DFT results

GaCo2Fe8 [C2/m]
functional: r2SCAN
bulk modulus: 175 GPa

kalsilite (AlKSiO4) [P63]
functional: r2SCAN
bulk modulus: 65 GPa
observed: bulk modulus = 58.6 GPa (powder, synchrotron X-ray diffraction to 6.1 GPa at room temperature)

CsCl-type RuSi [Pm-3m]
functional: r2SCAN
bulk modulus: 281 GPa

ZnTi3O [Cmcm]
functional: r2SCAN
bulk modulus: 159 GPa

MnLiK2H6 [Fm-3m]
functional: r2SCAN
bulk modulus: 30 GPa

Th2Si3 [Imm2]
functional: r2SCAN
bulk modulus: 98 GPa

Co2YSi [Pnma]
functional: r2SCAN
bulk modulus: 116 GPa

fcc Cu, NSP calculation
functional: r2SCAN
bulk modulus: 164 GPa
observed: Cu (Fm-3m): bulk modulus = 140 GPa (cold-drawn)

Ga3Ba4Si [Pmm2]
functional: r2SCAN
bulk modulus: 25 GPa

AlSiCN [Pmm2]
functional: r²SCAN+rVV10
bulk modulus: 217 GPa

AlCoGe [Pnma]
functional: r2SCAN
bulk modulus: 136 GPa

YAB (YAl3B4O12)
functional: r2SCAN
bulk modulus: 205 GPa

rock-salt CeSb
functional: r2SCAN
bulk modulus: 52 GPa
observed: bulk modulus = 71.5 GPa (powder, high-pressure X-ray diffraction)

Ni4MnHf [F-43m]
functional: r2SCAN
bulk modulus: 188 GPa

AgMg2InTe4 [I-42m]
functional: r2SCAN
bulk modulus: 39 GPa

MnCo2Ga3 [P4/mmm]
functional: r2SCAN
bulk modulus: 129 GPa

Ta2CaBa3O9 [P-3m1]
functional: r2SCAN
bulk modulus: 136 GPa

CdPdTeO6 [P-31c]
functional: r²SCAN+rVV10
bulk modulus: 138 GPa

MgHg2CdTe4 [I-42m]
functional: r²SCAN+rVV10
bulk modulus: 42 GPa

Ni4Cu3LaO12 [Im-3]
functional: r2SCAN
bulk modulus: 217 GPa

V4SiSe4S4 [F-43m]
functional: r2SCAN
bulk modulus: 55 GPa

Cu3NdBa2O6 [P4/mmm]
functional: r2SCAN
bulk modulus: 103 GPa

In3Y6O [Cmc21]
functional: r2SCAN
bulk modulus: 57 GPa

Ni6Y3Ge2 [Im-3m]
functional: r2SCAN
bulk modulus: 122 GPa

V2LuO6 [P-1]
functional: r²SCAN+U
bulk modulus: 110 GPa

AgCa2Ge2 [C2/m]
functional: r2SCAN
bulk modulus: 57 GPa

Ni2TiHfH6 [Amm2]
functional: r2SCAN
bulk modulus: 167 GPa

MnCoBi2O6 [C2/c]
functional: r²SCAN+U
bulk modulus: 131 GPa

V3Ta2Si [P63/mmc]
functional: r2SCAN
bulk modulus: 206 GPa

TiW7 [P4/mmm]
functional: r2SCAN
bulk modulus: 291 GPa

sodalite-type Al6Sr4O12S
functional: r2SCAN
bulk modulus: 89 GPa

Mn3O4 [I41/amd]
functional: r2SCAN
bulk modulus: 143 GPa
observed: bulk modulus = 137.4 GPa